| Crystal | Symmetry | Method | Volume at 300 K with vibrations by a learned potential [Å³ per atom] | observed |
|---|---|---|---|---|
| SeTe2Zn3 | Cc, No. 9 | a learned potential, at 300 K with vibrations, on a structure that the potential relaxed and DFT didn't | 26.37 | - |
| MoPt3Si4 | Pnma | a learned potential, at 300 K with vibrations, on a structure that the potential relaxed and DFT didn't | 14.64 | volume = 14.63 Å³/atom (297 K, diffraction) |
| P27YZr26 | Fm-3m, No. 225 | a learned potential, at 300 K with vibrations, on a structure that the potential relaxed and DFT didn't | 18.38 | - |
| Ag2HfTe3 | C2/m, No. 12 | a learned potential, at 300 K with vibrations, on a structure that the potential relaxed and DFT didn't | 27.34 | - |